DFT results

Calculations on K6OTe2 (Fm-3m) with r²SCAN+D3(BJ)-ATM yield a static k value of 8.1.
With PBEsol+DMFT, we obtain for V2WSi6 (C222) a largest long-lived d-shell local moment in the paramagnetic state of 0.219 Bohr magnetons, a maximum instantaneous local moment of a d shell of 1.831 Bohr magnetons and a quasiparticle mass enhancement of 1.187.
Calculations on RuAuZnSn (F-43m) with DFT (PBEsol) yield a D(E) averaged from about 0.2 eV below to about 0.2 eV above EF of 0.742 states/eV per atom and an average Fermi velocity of 4.586 10⁵ m/s.
Calculations on SrH4O2Cl2 (C2/m) with HSEsol (remark: doubtful: it relaxed to a cell whose proportions differ from the given one's by over 8%) yield an atomic volume of 18.2 Å3/atom. In experiments on SrH4O2Cl2 (C2/c), the volume is 13.43 Å³/atom (300 K, diffraction).
Calculations on AuInS2 (P-4m2) with SOGGA yield a formation energy of -0.25 eV per atom.
With DFT (PBEsol), we obtain for TlScCdF6 (P312) a formation energy of -2.85 eV per atom.
Calculations on Zn6TiO8 (Fm-3m) with DFT (r2SCAN) yield a mass density of 6.091 g/cm^3, a ⟨dNN⟩ of 2.054 angstrom, a lattice parameter along the a axis of 8.525 angstrom and a mean distance d_avg of the 6 nearest atoms from the Zn site of 2.135 angstrom.
With DFT (PBEsol), we obtain for Ti3AuN (P63/mmc) a lowest Γ-point phonon frequency excluding acoustic modes (imaginary reported as negative) of 78.30 cm^-1, a ρab (phonon-limited, 300 K) of 65.64 μΩ-cm, a phonon-limited resistivity along the c axis at 300 K of 41.09 μΩ-cm, a total EPC strength λ of 0.387 and a mean free path of electrons at 300 K of 2.881 nm.